HSE06+D3(BJ) predicts that C12H10CuN12 [P-1] (+1.5% biaxial strain in the (001) plane, other dimensions held) has a net magnetic moment μ of 0.03 μB/atom. r2SCAN meta-GGA gives Pb2YFe3O8 [P4/mmm] a net magnetic moment μ of 1.04 μB/atom. DFT-LDA gives CoPt2Ni5 [I4/mmm] (+1.5% uniaxial strain along [001]) a net magnetic moment μ of 0.66 μB/atom. r2SCAN meta-GGA predicts that Mn4Pt2CuAg [C222] (+2% biaxial strain in the (001) plane) has a net magnetic moment μ of 0.00 μB/atom. HSE06 hybrid DFT predicts that NpAsTe [P4/nmm] has a net magnetic moment μ of 1.16 μB/atom. DFT-LDA predicts that Cr3Ni5 [Cmmm] (remark: doubtful) has a net magnetic moment μ of 0.20 μB/atom. GAM predicts that Pb3NiO4 [R-3c] has a net magnetic moment μ of 0.25 μB/atom. DFT (PBEsol) predicts that MgMn3Te4 [P-43m] (remark: not the ground state) has a net magnetic moment μ of 1.88 μB/atom. SOGGA gives MgCrFe2B4 [Pmmm] a net magnetic moment μ of 0.26 μB/atom. rev-vdW-DF2 gives Ge2MnSe4 [C2/m] (spins 120° spiral) a net magnetic moment μ of 0.00 μB/atom. DFT-LDA gives Pt8Ni [I4/mmm] a net magnetic moment μ of 0.20 μB/atom. revTPSS predicts that Pb3NiN2O [P4/mmm] has a net magnetic moment μ of 0.13 μB/atom. DFT (PBEsol) predicts that MgV2Se4 [Fd-3m] has a net magnetic moment μ of 0.57 μB/atom. HISS gives Hf3MnPd12 [P4/mmm] (+1.5% shear strain between [001] and [110]) a net magnetic moment μ of 0.30 μB/atom. vdW-DF-C09 gives MnIr3Al2 [P-3m1] (at 5 GPa) a net magnetic moment μ of 0.67 μB/atom. DFT (PBEsol) gives CaRhCoP2 [I-4m2] (at 8 GPa) a net magnetic moment μ of 0.00 μB/atom. PBEsol+U gives DySnO [P4/nmm] (remark: not the ground state) a net magnetic moment μ of 1.67 μB/atom. HSE06 hybrid DFT gives AgFeSnSe4 [Imma] (+2% biaxial strain in the (001) plane) a net magnetic moment μ of 0.14 μB/atom. LDA+U predicts that NaPuCO5 [P63/mmc] (+1.2% biaxial strain in the (11-20) plane) has a net magnetic moment μ of 0.38 μB/atom. DFT (PBEsol) gives NpI3 [P63/m] (remark: not the ground state) a net magnetic moment μ of 1.00 μB/atom. r2SCAN meta-GGA gives Mo4CoGaS8 [F-43m] a net magnetic moment μ of 0.14 μB/atom. MS-PBEl gives LaMnTiSn2 [I-4m2] (remark: doubtful) a net magnetic moment μ of 0.39 μB/atom. DFT (PBEsol) gives MnFeZn4 [Immm] a net magnetic moment μ of 0.86 μB/atom. HSE06 hybrid DFT gives Ba2FePtO6 [Fm-3m] (+1.6% biaxial strain in the (110) plane, other dimensions held) a net magnetic moment μ of 0.60 μB/atom. r²SCAN+rVV10 predicts that CrAs2Se6 [R3] (on the lattice of CrP2Se6) has a net magnetic moment μ of 0.24 μB/atom. DFT (PBEsol) predicts that Ti2Ag [Cmcm] has a net magnetic moment μ of 0.09 μB/atom. r2SCAN meta-GGA gives Ni8N [Fm-3m] (spins alternating (001) planes) a net magnetic moment μ of 0.38 μB/atom. BLYP gives full-Heusler MnCo2Ge (+1.6% biaxial strain in the (001) plane) a net magnetic moment μ of 1.26 μB/atom. In experiments on unstrained MnCo2Ge (Fm-3m), the saturation moment per atom is 1.278 μB (saturation magnetisation). HSE06 hybrid DFT predicts that La6FeBi2 [P-62m] has a net magnetic moment μ of 0.43 μB/atom. DFT (PBEsol) predicts that Ti2MoCo6Al3 [P4/mmm] (remark: doubtful) has a net magnetic moment μ of 0.13 μB/atom. SOGGA11 gives TiHf2TaO8 [C222] (remark: not the ground state) a net magnetic moment μ of 0.08 μB/atom. DFT (PBEsol) gives Fe3PtPd2Ni2 [Amm2] a net magnetic moment μ of 1.35 μB/atom.